{"formula": "cubic double perovskite WNiSr2O6", "xc": "WC+U", "maximum site-projected spin moment [μ_B]": 1.753, "observed": "WNiSr2O6 (tetragonal B-site ordered double perovskite, I4/m): ordered moment 1.9 μB (for Ni, 1.5 K, neutron powder diffraction)"}